Q: What does PBEsol give for monoclinic S2Se3TeZn6 [Pm, no. 6]?
A: The calculated band gap is 0.75 eV.

Task: estimate the r²SCAN result for In-site Pb (site 1 of 2) in rhombohedral Al2AsIn2Sb3 [R3m, no. 160] (1-in-8 replacement).
Answer: N(E) within ~0.4 eV of E_F 0.106 states/eV per atom

Task: estimate the LDA result for a neutral W monovacancy in trigonal MoSe3TeW [P3m1, no. 156] (24-atom host supercell, chemical potentials taken from the elemental phases) (remark: doubtful: it includes the strain energy of another functional's geometry).
Answer: formation energy 4.78 eV

Q: What does PBEsol give for the (001) surface of LiFeO2 [I41/amd] (8.1 Å film)?
A: The magnetic moment per atom is 0.91 μB/atom.

Q: What does SCC-DFTB (tight binding) give for the (10-11) surface of Ag [R-3m] (9.8 Å film)?
A: The E_surf is 1.11 J m-2.
In experiments on Ag (Fm-3m), the mean surface energy is 1.12 J/m² (at the melting point).

Q: What does PBE give for monoclinic PdPtSi2 [P21/m, no. 11]?
A: The N(E) within ~0.2 eV of E_F is 0.267 states/eV per atom.

Task: estimate the PBEsol result for monoclinic CN5Ta2W4 [Cm, no. 8].
Answer: atomic volume 10.3 Å³/atom

Task: estimate the LDA result for the (100) surface of CsCrCl3 [C2/m] (18.6 Å film) (remark: not the ground state).
Answer: E_vac − E_CBM 3.16 eV

Task: estimate the PBEsol result for the trigonal MoN2V(10-10) surface [P-3m1, no. 164] (thickness t = 4.8 Å).
Answer: average nearest-neighbour interatomic distance 2.010 Å, geometric slab thickness excluding atomic radii 3.666 Å and minimum interatomic distance 1.966 Å

Q: What does r²SCAN+D3(BJ) give for the tetragonal AgInTe2(100) surface [P-421m, no. 113] (thickness t = 14.7 Å)?
A: The calculated band gap is 1.12 eV.
Measurements on bulk AgInTe2 (I-42d) find a band gap of 0.96 eV.

Task: estimate the PBEsol result for Zn2SeTe [P-4m2].
Answer: length of lattice vector a 4.147 Å and lattice constant c 5.842 Å

Q: What does LDA give for the (001) surface of NiWO4 [P2/c] (7.3 Å film)?
A: The geometric slab thickness excluding atomic radii is 6.393 Å.